DFT-r2SCAN gives scheelite-type YAsO4 a lattice thermal conductivity along a at 300 K by the Boltzmann equation in r2SCAN of 13.05 W/(m K), a lattice thermal conductivity along b at 300 K by the Boltzmann equation in r2SCAN of 13.05 W/(m K), a lattice thermal conductivity along c at 300 K by the Boltzmann equation in r2SCAN of 8.86 W/(m K), a free path beyond which half of the heat is carried at 300 K by the Boltzmann equation in r2SCAN of 29.4 nm, a mean lattice thermal conductivity with one isotope of each element at 300 K by the Boltzmann equation in r2SCAN of 11.66 W/(m K) and a share of the heat-carrying phonons' scattering that is by four-phonon collisions at 300 K by the Boltzmann equation in r2SCAN of 2.6 %.

DFT-r2SCAN gives AgZn2GaO4 (space group No. 121) a lattice thermal conductivity along a at 300 K by the Boltzmann equation in r2SCAN of 3.85 W/(m K), a lattice thermal conductivity along b at 300 K by the Boltzmann equation in r2SCAN of 3.85 W/(m K), a lattice thermal conductivity along c at 300 K by the Boltzmann equation in r2SCAN of 3.78 W/(m K), a free path beyond which half of the heat is carried at 300 K by the Boltzmann equation in r2SCAN of 9.2 nm, a mean lattice thermal conductivity with one isotope of each element at 300 K by the Boltzmann equation in r2SCAN of 3.90 W/(m K) and a share of the heat-carrying phonons' scattering that is by four-phonon collisions at 300 K by the Boltzmann equation in r2SCAN of 22.6 %.

r2SCAN+rVV10 gives alpha-Mg3Sb2 a lattice thermal conductivity along a at 300 K by the Boltzmann equation in r2SCAN of 1.54 W/(m K), a lattice thermal conductivity along b at 300 K by the Boltzmann equation in r2SCAN of 1.54 W/(m K), a lattice thermal conductivity along c at 300 K by the Boltzmann equation in r2SCAN of 1.57 W/(m K), a free path beyond which half of the heat is carried at 300 K by the Boltzmann equation in r2SCAN of 7.5 nm, a mean lattice thermal conductivity with one isotope of each element at 300 K by the Boltzmann equation in r2SCAN of 1.57 W/(m K) and a share of the heat-carrying phonons' scattering that is by four-phonon collisions at 300 K by the Boltzmann equation in r2SCAN of 14.0 %. When it is measured, the thermal conductivity is 1.55 W/(m K) (single crystal, in the basal plane, steady state below 300 K) and the thermal conductivity is 1.4 W/(m K) (300 K, lattice part, p-type, approximate).

DFT-r2SCAN gives 4H-Ge a lattice thermal conductivity along a at 300 K by the Boltzmann equation in r2SCAN of 46.42 W/(m K), a lattice thermal conductivity along b at 300 K by the Boltzmann equation in r2SCAN of 46.42 W/(m K), a lattice thermal conductivity along c at 300 K by the Boltzmann equation in r2SCAN of 38.93 W/(m K), a free path beyond which half of the heat is carried at 300 K by the Boltzmann equation in r2SCAN of 231.3 nm, a mean lattice thermal conductivity with one isotope of each element at 300 K by the Boltzmann equation in r2SCAN of 49.67 W/(m K) and a share of the heat-carrying phonons' scattering that is by four-phonon collisions at 300 K by the Boltzmann equation in r2SCAN of 7.3 %. As measured, Ge (Fd-3m) has a thermal conductivity of 0.63 W/(cm K). As measured, Ge (phase not stated) has a thermal conductivity of 60 W/(m K) (300 K, n-type, resistivity 1.89e-6 ohm m).

r2SCAN+rVV10 predicts that Mg3VS4 (space group P63/mmc) (remark: without scattering by spins) has a lattice thermal conductivity along a at 300 K by the Boltzmann equation in r2SCAN of 6.82 W/(m K), a lattice thermal conductivity along b at 300 K by the Boltzmann equation in r2SCAN of 6.82 W/(m K), a lattice thermal conductivity along c at 300 K by the Boltzmann equation in r2SCAN of 9.98 W/(m K), a mean lattice thermal conductivity with one isotope of each element at 300 K by the Boltzmann equation in r2SCAN of 8.13 W/(m K) and a lattice thermal conductivity in its best direction at 300 K by the Boltzmann equation in r2SCAN of 9.98 W/(m K).

DFT-r2SCAN predicts that YIr2O6 (space group No. 162) (remark: without scattering by spins) has a lattice thermal conductivity along a at 300 K by the Boltzmann equation in r2SCAN of 11.29 W/(m K), a lattice thermal conductivity along b at 300 K by the Boltzmann equation in r2SCAN of 11.29 W/(m K), a lattice thermal conductivity along c at 300 K by the Boltzmann equation in r2SCAN of 7.09 W/(m K), a mean lattice thermal conductivity with one isotope of each element at 300 K by the Boltzmann equation in r2SCAN of 9.92 W/(m K) and a lattice thermal conductivity in its best direction at 300 K by the Boltzmann equation in r2SCAN of 11.29 W/(m K).

DFT-r2SCAN gives AgScTe2 (space group P-421m) a lattice thermal conductivity along a at 300 K by the Boltzmann equation in r2SCAN of 1.10 W/(m K), a lattice thermal conductivity along b at 300 K by the Boltzmann equation in r2SCAN of 1.10 W/(m K), a lattice thermal conductivity along c at 300 K by the Boltzmann equation in r2SCAN of 1.02 W/(m K), a free path beyond which half of the heat is carried at 300 K by the Boltzmann equation in r2SCAN of 17.7 nm, a mean lattice thermal conductivity with one isotope of each element at 300 K by the Boltzmann equation in r2SCAN of 1.08 W/(m K) and a share of the heat-carrying phonons' scattering that is by four-phonon collisions at 300 K by the Boltzmann equation in r2SCAN of 14.4 %.

r2SCAN+rVV10 predicts that InGa2N3 (space group No. 9) has a lattice thermal conductivity along a at 300 K by the Boltzmann equation in r2SCAN of 72.00 W/(m K), a lattice thermal conductivity along b at 300 K by the Boltzmann equation in r2SCAN of 60.95 W/(m K), a lattice thermal conductivity along c at 300 K by the Boltzmann equation in r2SCAN of 67.64 W/(m K), a free path beyond which half of the heat is carried at 300 K by the Boltzmann equation in r2SCAN of 281.4 nm, a mean lattice thermal conductivity with one isotope of each element at 300 K by the Boltzmann equation in r2SCAN of 70.85 W/(m K) and a share of the heat-carrying phonons' scattering that is by four-phonon collisions at 300 K by the Boltzmann equation in r2SCAN of 4.0 %.